First-principles data

| compound | space group | experiment | theory | formation energy per atom [eV/atom] |
|---|---|---|---|---|
| Nb4Ni2C | No. 227 | - | DFT (r2SCAN) | -0.4 |
| CsCuF6 | R-3m | - | DFT (r2SCAN) | -1.6 |
| Pd4Au3Al | No. 139 | - | DFT (r2SCAN) | -0.4 |
| Cs2NpBr6 | No. 225 | formation enthalpy = -1682 kJ/mol (298.15 K, selected value of the NEA critical review) | r²SCAN+rVV10 | -1.9 |
| Mo3Cr3Si2 | No. 155 | - | DFT (r2SCAN) | -0.2 |
| BaPdAl9 | No. 194 | - | DFT (r2SCAN) | -0.3 |
| NaCo2F5 | No. 63 | - | r²SCAN+U | -2.5 |
| AgGa5 | No. 65 | - | DFT (r2SCAN) | 0.1 |
| Pd13Au3 | No. 38 | - | DFT (r2SCAN) | 0.0 |
| LiSbBr4 | No. 10 | - | r²SCAN+rVV10 | -1.0 |
| Ca5Ni3 | No. 140 | - | DFT (r2SCAN) | 0.0 |
| CaNiPaS4 | No. 11 | - | DFT (r2SCAN) | -1.6 |
| BaLa2In3 | No. 123 | - | DFT (r2SCAN) | -0.6 |
| FrTmHgSe3 | No. 63 | - | r²SCAN+rVV10 | -1.4 |
| Ba2Pd6ZnIn | No. 148 | - | DFT (r2SCAN) | -0.6 |
| SrMg11Zn | C2/m | - | DFT (r2SCAN) | -0.1 |
| Sr4OI6 | P63mc | - | r²SCAN+rVV10 | -2.2 |
| Na3Sc3RuO8 | No. 166 | - | DFT (r2SCAN) | -2.7 |
| TiFe6Sn6 | No. 191 | - | DFT (r2SCAN) | 0.0 |
| Ba4Sr2Ca3 | C2/m | - | DFT (r2SCAN) | 0.0 |
| LaIrAs2 | No. 63 | - | DFT (r2SCAN) | -1.0 |
| VCr2C | No. 63 | - | DFT (r2SCAN) | -0.1 |
| Cu2CoCl5 | No. 8 | - | r²SCAN+U+rVV10 | -0.7 |
| Ni2PtSb6 | No. 162 | - | DFT (r2SCAN) | -0.3 |
| Ag3Au5 | No. 25 | - | DFT (r2SCAN) | -0.1 |
| Sr3Pd2Ag | No. 62 | - | DFT (r2SCAN) | -0.5 |
| Ti6SnBi | No. 38 | - | DFT (r2SCAN) | -0.3 |
| YRhB4 | No. 139 | - | DFT (r2SCAN) | -0.7 |
| La2AgO | No. 63 | - | DFT (r2SCAN) | -1.6 |
| Zr5TiIr6 | No. 12 | - | DFT (r2SCAN) | -1.0 |
| Li3Tc2O6 | No. 12 | - | DFT (r2SCAN) | -1.9 |
| Sc2Zn3Al3 | No. 38 | - | DFT (r2SCAN) | -0.4 |